Simulation summary

| Compound | Space group | System | Method | Remark | Result | lab value |
|---|---|---|---|---|---|---|
| NaCaIrH6 | #119 | - | HSEsol | - | calculated band gap 4.66 eV | - |
| MnCo8 | I4/mmm | - | SevenNet-l3i5 (machine-learned potential) | - | elastic constant C44 134.9 GPa; Poisson's ratio (Hill average) 0.137; longitudinal speed of sound in a polycrystal 4.468 km/s; transverse speed of sound in a polycrystal 2.897 km/s; elastic Debye temperature 427.0 K | - |
| C6H2B2Cl2O4 | P-1 | at 1 GPa | rVV10 | - | volume 11.9 Å³ per atom | C6H2B2Cl2O4 (P-1) at ambient pressure: volume = 13.04 Å³/atom (100 K, diffraction) |
| BeAu2F4 | #121 | - | OFR2 | - | reflectance at 589 nm 13.63 %; refractive index at 589 nm 2.119; extinction coefficient at 589 nm 0.293; refractive index at 193 nm 1.553; extinction coefficient at 193 nm 0.692 | - |
| Nb2Re2S7Te | #6 | uniaxial strain ∥ [010]: +0.5% | MACE-MPA-0+D3(BJ) (machine-learned potential) | - | energy relative to the unstrained cell 0.153 meV/atom; uniaxial stress, positive in tension 0.504 GPa | - |
| Ag2NiSnS4 | I-4 | - | PBEsol | - | calculated band gap 0.00 eV | - |
| Ni4Rh | #87 | - | SevenNet-l3i5 (machine-learned potential) | - | elastic constant C44 106.5 GPa; Poisson's ratio (Hill average) 0.352; longitudinal speed of sound in a polycrystal 5.955 km/s; transverse speed of sound in a polycrystal 2.847 km/s; elastic Debye temperature 419.9 K | - |
| CeNiSi | #194 | - | r2SCAN | - | refractive index at 193 nm 1.861; extinction coefficient at 193 nm 1.873 | - |
| Ba2NiLi3Si2 | #156 | - | MACE-MPA-0 (machine-learned potential) | - | volume 23.2 Å³ per atom | - |
| Ir4In3Pb3 | #10 | - | r2SCAN | - | volume 20.7 Å³ per atom | - |
| PbZn3Te4 | #160 | - | PET-OMAD-S (machine-learned potential) | - | volume 31.6 Å³ per atom | - |
| Sc2Ge3S3Te3 | #160 | - | r2SCAN+SOC | - | density of states within about 0.4 eV of the Fermi level 0.245 states/eV per atom | - |
| Co2Pd2Ni3 | #8 | - | LDA | - | magnetic moment 0.89 μB per atom | - |
| CeRu2CP | Cmcm | +1.5% biaxial strain in the (001) plane | r2SCAN | - | energy relative to the unstrained cell 6.886 meV/atom; mean in-plane stress, positive in tension 4.916 GPa | - |
| HgInGa4Se8 | P-42m | +0.5% biaxial strain in the (001) plane | LDA | - | calculated band gap 0.00 eV | - |
| zinc-blende AlN | - | 9 GPa | SevenNet-0 (machine-learned potential) | - | volume 10.2 Å³ per atom | AlN (P63mc) at ambient pressure: volume = 10.43 Å³/atom (diffraction) |
| fcc Fe | #225 | uniaxial strain ∥ [110]: -1.5% | LDA (VWN) | - | calculated band gap 0.00 eV | unstrained Fe (gamma, Fm-3m): band gap = 0 eV (metallic, no gap) |
| MgLa3O | #221 | +2% [001] uniaxial strain, lateral dimensions fixed | OFR2 | - | density of states within about 0.2 eV of the Fermi level 0.801 states/eV per atom | - |
| BeTe | F-43m | +1.6% biaxial strain in the (111) plane, other dimensions held | HLE17 | - | hole mass (harmonic mean over directions) 0.366 m_e | - |
| Cu3AlTe4 | I-42m | - | PBEsol | - | volume 25.6 Å³ per atom | - |
| In2Ga4Te5Se | Cm | +3% biaxial strain in the (010) plane | rev-vdW-DF2 | - | volume 32.9 Å³ per atom | - |
| RbTlHg2Sb2 | #164 | same cell size and shape as CsTlHg2Sb2 | r2SCANh | - | calculated band gap 0.22 eV | - |
| Ag9Cu3Sn4 | #6 | (010) biaxial strain, ε = -4.5% | r2SCAN | - | longest distance from Ag to its first shell of neighbours 3.030 Å; strain normal to the (010) plane 5.767 % | - |
| La3AsS3 | #11 | - | PBEsol | - | mean distance from the La site to its first shell of neighbours 2.955 Å | - |
| La6As2SbBi3 | #12 | - | r2SCAN | - | density of states within about 0.4 eV of the Fermi level 0.137 states/eV per atom | - |
| BaZn2Si | #194 | - | LDA | - | calculated band gap 0.00 eV | - |
| TaNbWMo | Cmmm | - | LAK | doubtful: it includes the strain energy of another functional's geometry | energy relative to the P4mm order 0.848 meV/atom | - |
| In6Al2O | #225 | - | HSE06 | - | density of states within about 0.2 eV of the Fermi level 0.386 states/eV per atom | - |
| MoNi2Zn | #123 | - | PET-OMat-S (machine-learned potential) | - | formation energy -0.15 eV per atom | - |
| HfZrIr2Co2Tl2 | #115 | - | r2SCAN | - | magnetic moment 0.29 μB per atom | - |
| Sr2Nb2O7 | C2/m | - | PBEsol | - | formation energy -2.98 eV per atom | - |
| WAu4 | #87 | uniaxial strain ∥ [100]: -2% | LDA | - | calculated band gap 0.00 eV | - |